Simulation summary

We ran GGA-PBE on ordered AlSb0.25As0.75 (space group No. 215) and found that its V/N is 25.1 A^3/atom.

We ran r2SCAN+D3(BJ) on the (110) surface of rock-salt MgSe (space group Fm-3m) (9.7 Å film) and found that its IP is 4.97 eV.

We ran SevenNet-l3i5+D3(BJ) (machine-learned potential) on a nanosheet of ordered InTe0.5Se0.5 (space group No. 186) (1 layer) and found that its formation energy per atom is -0.31 eV/atom.

We ran r²SCAN on a neutral Ge vacancy (site 14 of 15) in Ge15Si (space group Pm) (32-atom cell, Ge-rich) (remark: doubtful: it includes the strain energy of another functional's geometry) and found that its ΔEf is 2.80 eV.

When LiSbO3 (space group No. 148) is calculated with GGA-PBEsol, the V/N is 11.4 A^3/atom. Experimentally, LiSbO3 (Pnna) has a volume of 10.78 Å³/atom (diffraction).

When a nanosheet of ordered InAlSe1.5Te1.5 is calculated with BLYP (remark: doubtful), the electron affinity (EA) is 4.74 eV.

When LiTi2O4 (space group Imm2) is calculated with RPBE, the near-Fermi-level density of states (DOS, window half-width ≈ 0.4 eV) is 0.239 states/eV per atom.

When the (001) surface of MnGaGe (space group P4/nmm) (17.6 Å film) is calculated with GGA-PBEsol, the magnetization M is 0.75 μB/atom.

When a Br_Cl center in Sr2CrO4Cl (space group No. 57) (1 in 4) is calculated with r²SCAN (remark: doubtful: it includes the strain energy of another functional's geometry), the substitution energy is 0.43 eV.

We ran GGA-PBEsol on a Bi_i^× center in ordered K0.5Li0.5BiO3 (space group No. 146) (30-atom cell) and found that its greatest distance moved by any host atom is 1.760 Å.

We ran PET-OMat-S (machine-learned potential) on a N_C center (next to 4 Mo) in MoSiC2 (space group No. 156) (1 in 16) and found that its substitution energy is -1.38 eV.

When the high-pressure rhombohedral KO3Cl (11-20) surface (8.6 Å film) is calculated with r²SCAN, the average nearest-neighbor distance is 1.752 Å, the slab thickness between the outermost nuclei is 7.598 Å and the shortest interatomic distance d_min is 1.488 Å.

When a nanosheet of ordered WSe1.75S0.25 (space group No. 160) (2 layers) is calculated with r²SCAN, the theoretical band-gap energy is 1.45 eV.

We ran r²SCAN on ScAlGa (space group Imma) and found that its near-Fermi-level density of states (DOS, window half-width ≈ 0.4 eV) is 0.461 states/eV per atom and its energy relative to the composition-weighted average of ScAl2 and ScGa2 in their Fd-3m forms is -24.02 meV/atom.

We ran PET-OMat-S (machine-learned potential) on a neutral Nb-on-Hf antisite in Hf2Ta3NbN6 (space group P-6m2) (48-atom cell, from the pure elements) and found that its ΔEf is 1.32 eV.

When the (110) surface of InGa (space group Pm-3m) (10.0 Å film) is calculated with r²SCAN, the near-Fermi-level density of states (DOS, window half-width ≈ 0.2 eV) is 0.433 states/eV per atom.